Computed values

Task: estimate the PBE result for Ruddlesden–Popper Li₂SrTa₂O₇ (space group I4/mmm, no. 139) (uniaxial strain ∥ [001]: +3%).
Answer: volume 12.5 Å³ per atom
When unstrained Li2SrTa2O7 (I4/mmm) is measured, the volume is 11.83 Å³/atom (diffraction).

Task: estimate the MACE-MPA-0 (machine-learned potential) result for LaRhGe₃ (space group I4mm, no. 107) ((110) biaxial strain, ε = -1.5%).
Answer: volume 20.0 Å³ per atom

Q: What does PET-OMAD-S (machine-learned potential) give for Ge4S2SeTe (space group Cm) (-1.5% uniaxial strain along [001])?
A: The volume is 22.0 Å³ per atom.

Q: What does rigid-ion Morse (force field) give for MgZn₅O₆ (space group P4̄m2, no. 115) (uniaxial strain ∥ [100]: +1.5%)?
A: The volume is 11.8 Å³ per atom.

Q: What does PET-OMat-S (machine-learned potential) give for Sn₃C₂Ge (space group P6₃mc, no. 186)?
A: The volume is 20.3 Å³ per atom.

Task: estimate the MACE-MPA-0 (machine-learned potential) result for iron platinum (FePt) (space group Imm2, no. 44).
Answer: volume 14.1 Å³ per atom
When FePt (P4/mmm) is measured, the volume is 13.80 Å³/atom (diffraction).

Task: estimate the Stillinger-Weber (force field) result for zinc-blende CdSe (space group F-43m).
Answer: volume 27.7 Å³ per atom
Experiment gives CdSe (P63mc) a volume of 28.05 Å³/atom (diffraction).

Task: estimate the PBE+D3(BJ) result for GaAlO₃ (space group R3m, no. 160) (uniaxial strain ∥ [11̄00]: -1%).
Answer: volume 10.4 Å³ per atom

Q: What does PET-OMAD-S+D3(BJ) (machine-learned potential) give for indium metaphosphate (InP₃O₉) (space group Cc, no. 9) ((001) biaxial strain, ε = -1.5%)?
A: The volume is 12.8 Å³ per atom.
When unstrained InP3O9 (Cc) is measured, the volume is 13.12 Å³/atom (diffraction).

Task: estimate the SevenNet-l3i5 (machine-learned potential) result for SnGeSi₂O₈ (space group Imm2, no. 44).
Answer: volume 9.5 Å³ per atom

Q: What does r2SCAN give for Hf₂ZrTiO₈ (space group Pmm2, no. 25) (at p = 4.5 GPa)?
A: The volume is 10.6 Å³ per atom.

Task: estimate the LDA result for Ge₂SiN₄ (space group P2₁/m, no. 11) ((001) biaxial strain, ε = +2.4%).
Answer: volume 11.8 Å³ per atom

Q: What does PBE give for PbSrTi2O6 (space group P4mm)?
A: The volume is 12.6 Å³ per atom.

Q: What does MACE-MPA-0 (machine-learned potential) give for ZrTiSe₄ (space group Pmmn, no. 59)?
A: The volume is 30.2 Å³ per atom.
In experiments on ZrTiSe4 (P2/m), the volume is 23.13 Å³/atom (diffraction).

Task: estimate the rev-vdW-DF2 result for MnPTe₃ (space group C2/m, no. 12) ((001) biaxial strain, ε = -2%).
Answer: volume 25.7 Å³ per atom

Task: estimate the MACE-MPA-0+D3(BJ) (machine-learned potential) result for CdHg₄STe₄ (space group Imm2, no. 44).
Answer: volume 33.1 Å³ per atom